ordered ZnSe0.2Te0.8 [Cm] | r²SCAN | theoretical smallest direct gap: 1.640 eV
InGaP2 [P3m1], (11-20) surface, 8.0 Å film | vdW-DF-cx | theoretical smallest direct gap: 1.883 eV; vs measured: bulk Ga0.5In0.5P (alloy, F-43m): band gap 1.9 eV (298 K, direct, random alloy (disordered Ga/In))
CaSn2S5 [Pmmn], atomically thin sheet, 3 ML | HISS | theoretical smallest direct gap: 2.782 eV | hole mass (harmonic mean over directions): 0.676 m_e
SrMg2As2 [P-3m1], (11-20) face, 8.8 Å thick film | HSE | theoretical smallest direct gap: 1.878 eV
Na2PdH4 [I4/mmm], (101) face, 12.3 Å thick film | HSE | theoretical smallest direct gap: 3.735 eV
Sn3Ge4 [C2/m], (001) surface, 12.8 Å film, hydrogen-capped | r²SCAN | theoretical smallest direct gap: 0.747 eV
Hf2TiSnS8 [C2/m], atomically thin sheet, 1L | HISS | theoretical smallest direct gap: 2.018 eV | hole mass (harmonic mean over directions): 0.411 m_e
BaSbAsO6 [P312], (11-20) face, 10.3 Å thick film | HSE | theoretical smallest direct gap: 4.413 eV
HfSn3S4Se4 [Cm] | TM | theoretical smallest direct gap: 0.788 eV
YScCu2O4 [P-3m1], (11-20) face, 5.0 Å thick film | HISS | theoretical smallest direct gap: 3.748 eV
ordered Rb2Se0.5Te0.5 [R-3m], (11-20) face, 5.8 Å thick film | HSE | theoretical smallest direct gap: 2.300 eV
WO2Cl2 [Cc], sheet, 2 layers | rVV10 | theoretical smallest direct gap: 2.082 eV; vs measured: bulk WO2Cl2 (Cc): band gap 2.8 eV (UV-vis diffuse reflectance)